Computed values

At the PBEsol level, cubic SrTaO3 shows a volume of 13.0 Å³ per atom.
At the SevenNet-0 (machine-learned potential) level, Cd3Hg3S4Se2 in #8 (+0.8% uniaxial strain along [100]) shows a volume of 28.0 Å³ per atom.
At the r2SCAN+rVV10 level, CoRuAl2 in #123 shows a volume of 12.3 Å³ per atom.
At the MACE-MPA-0 (machine-learned potential) level, TlBiSe2 in R-3m (at 1.5 GPa) shows a volume of 29.8 Å³ per atom.
At the rigid-ion Morse (force field) level, TiSiO4 in Cmmm (+0.8% uniaxial strain along [100]) shows a volume of 9.4 Å³ per atom.
At the PBE level, ZnIn2HfO6 in #148 shows a volume of 12.9 Å³ per atom.
According to Tersoff (force field), Si5Ge3 in #215 (-2.25% uniaxial strain along [110]) has a volume of 20.7 Å³ per atom.
At the PBE level, SrAg2ZrSe4 in #35 shows a volume of 25.9 Å³ per atom.
According to PBE, K2MgNi4Ge3 in #139 has a volume of 19.7 Å³ per atom.
According to MACE-MPA-0 (machine-learned potential), KNbO3 in #99 (+1.5% biaxial strain in the (001) plane) has a volume of 13.9 Å³ per atom. As measured, unstrained KNbO3 (P4mm) has a volume of 12.98 Å³/atom (diffraction).
According to PBE+D3(BJ), zinc-blende CdTe in F-43m (+0.5% uniaxial strain along [111]) has a volume of 35.1 Å³ per atom. In the lab, unstrained CdTe (F-43m) shows a volume of 34.01 Å³/atom (diffraction).
According to PET-OMat-S (machine-learned potential), Ni6AuHg in #187 (+1.5% biaxial strain in the (11-20) plane) has a volume of 13.0 Å³ per atom.
According to GFN1-xTB (tight binding), fcc Ag has a volume of 18.9 Å³ per atom. When Ag (Fm-3m) is measured, the volume is 17.05 Å³/atom (293 K, diffraction).
At the MACE-MPA-0 (machine-learned potential) level, BaSr2Zn3O6 in #5 shows a volume of 16.4 Å³ per atom.
According to PET-OMat-S+D3(BJ) (machine-learned potential), ScSb3Se4Te2 in R3m (+1% biaxial strain in the (0001) plane) has a volume of 27.7 Å³ per atom.
At the PBEsol level, YGaAlN3 in #44 (+0.8% biaxial strain in the (001) plane) shows a volume of 11.0 Å³ per atom.